Simulation summary

crystal & symmetry & case & method & remark & result & measured \\
\hline
MnFeNi2Pt4 & I4/mmm & - & PET-OMat-S (machine-learned potential) & - & cell volume per atom 14 Å3/atom & - \\
Sr$_3$Fe$_2$O$_5$Cl$_2$ & I4/mmm & - & PBEsol & not the ground state & density of states within about 0.4 eV of the Fermi energy 0.342 states/eV per atom; spin polarization near the Fermi level -22.90 %; highest spin magnetic moment among all atomic sites 2.807 Bohr magnetons & ordered moment = 4.4 μB (for Fe, at a low temperature, by neutron diffraction, on a powder) \\
Mg2CdZnO4 & P4/mmm & neutral O vacancy (next to 2 Cd and 4 Mg), 32-atom cell, from the pure elements & PBEsol & - & ΔE$_f$ 4.0 eV & - \\
(11$\bar{2}$0)-oriented Al$_2$CS surface & R$\bar{3}$m & 6.4 Å film & PBE & - & conduction band minimum below the vacuum level 4.2 eV & - \\